Calculated properties

CsVF3 (Pm-3m) by TASK → highest spin moment of any atom 2.793 μB
In15FeSe16 (P3m1) by rVV10 (remark: doubtful: the moment doesn't fit the electron count, so bands are partly filled on this k-mesh) → highest spin moment of any atom 3.373 μB
Ca2Nb2O7 (Fd-3m), Mo substituting for Nb, 1 in 8 by r2SCAN (remark: doubtful) → highest spin moment of any atom 0.579 μB
CaCoF5 (C2/c) by TM (remark: not the ground state) → highest spin moment of any atom 3.183 μB
K2AuMnBr6 (P-1) by Hartree-Fock → highest spin moment of any atom 4.482 μB
Pb2FeTaO6 (I4/m), (100) surface, 11.2 Å film by r²SCAN+rVV10 (remark: not the ground state) → highest spin moment of any atom 3.911 μB
Na2Li2IrO4 (C2/m), (001) facet, film 6.0 angstroms in thickness by r2SCAN → highest spin moment of any atom 0.539 μB
Zr3Fe2Au (P4/mmm), (101) facet, film 5.9 angstroms in thickness by PBEsol (remark: doubtful) → highest spin moment of any atom 0.752 μB
Fe2SnF6 (C2/m) by PBEsol → highest spin moment of any atom 3.523 μB
UCrO4 (P21/c), (001) facet, film 5.3 angstroms in thickness by HSE06 → highest spin moment of any atom 2.337 μB
CuZrF6 (C2/m), (100) surface, 8.6 Å film by PBEsol+U → highest spin moment of any atom 0.808 μB
Cs4Fe4TeI15 (P1) by PBEsol (remark: not the ground state) → highest spin moment of any atom 3.547 μB
iron tetranitride (P-1), (110) facet, film 3.6 angstroms in thickness by HSE06 → highest spin moment of any atom 2.852 μB
BaMn2Bi2 (I4/mmm) by HSE06 (remark: not the ground state) → highest spin moment of any atom 4.486 μB; vs experiment: ordered moment 3.83 μB (ThCr2Si2-type, single crystal, for Mn, 4 K, single-crystal neutron diffraction)
BaRuSbO6 (P312) by PBEsol+SOC (remark: doubtful: the moment doesn't fit the electron count, so bands are partly filled on this k-mesh) → highest spin moment of any atom 1.867 μB, max. abs. orbital moment on a single atom 0.036 μB
orthorhombic perovskite calcium ruthenium trioxide, (001) facet, film 7.9 angstroms in thickness by r2SCAN (remark: doubtful: the result may have an error that comes from the set-up or the analysis) → highest spin moment of any atom 1.253 μB
orthorhombic LuFeO3 (Pnma), (100) facet, film 5.5 angstroms in thickness by r²SCAN+rVV10 (remark: doubtful: the result may have an error that comes from the set-up or the analysis) → highest spin moment of any atom 3.870 μB
AgNCO (P21/m), Ge_O center, 1 out of 8 by rVV10 (remark: doubtful: the result may have an error that comes from the set-up or the analysis) → highest spin moment of any atom 0.200 μB
FeCr2Se4 (C2/m) by HSE06 → highest spin moment of any atom 3.570 μB; vs experiment: ordered moment 3.4 μB (monoclinic, for Fe, neutron diffraction)
MgCu2P2O8 (C2) by r2SCAN → highest spin moment of any atom 0.731 μB
melilite-type Ba2CuGe2O7 by HSE06 → highest spin moment of any atom 0.770 μB
Cu2Te2O5Cl2 (P-4) by BEEF-vdW (remark: not the ground state) → highest spin moment of any atom 0.572 μB; vs experiment: ordered moment 0.67 μB (single crystal, for Cu, 1.5 K, single-crystal neutron diffraction)
melilite-type Be2Y2SiO7, Y_i^{×} center, 48-site supercell by r2SCAN (remark: doubtful) → highest spin moment of any atom 0.262 μB
Hf2ZrTiO8 (C2/m), v_Hf^{×} center, 36-site supercell by PBEsol → highest spin moment of any atom 0.512 μB